Experiment gives LiCl (Fm-3m) a formation enthalpy of -408.5 kJ/mol (compiled standard enthalpy). r²SCAN+rVV10 predicts that wurtzite lithium chloride has a formation enthalpy of -2.1 eV/atom.

DFT (r2SCAN) gives Ca2Co2Cl in P6_3/mmc a calculated Eg of 0.0 eV.

hybrid DFT (HSE06) predicts that MgMoN2 in P6_3/mmc has a calculated min. direct gap of 2.44 eV, a calculated density of 6.48 g cm⁻³ and an energy above the convex hull of competing phases of -234 meV per atom.

DFT (r2SCAN) predicts that the (211) surface of ZrVMo in Imma has an E_surf of 2.4 J/m2.

r²SCAN+rVV10 predicts that V3Ni in Pm-3n has a formation enthalpy of -0.2 eV/atom.

DFT (r2SCAN) predicts that NaCaNiH6 in F-43m has a formation enthalpy of -0.4 eV/atom.

hybrid DFT (HSE06) predicts that Ag2ZrTeO6 in R-3 has a minimum single-crystal shear modulus G_min of 64.0 GPa and an amorphous-limit thermal conductivity of 1.352 W/(m K).

DFT (r2SCAN) predicts that the (103) surface of BaMg2RhH8 in P42/mmc has a work function φ of 2.9 eV.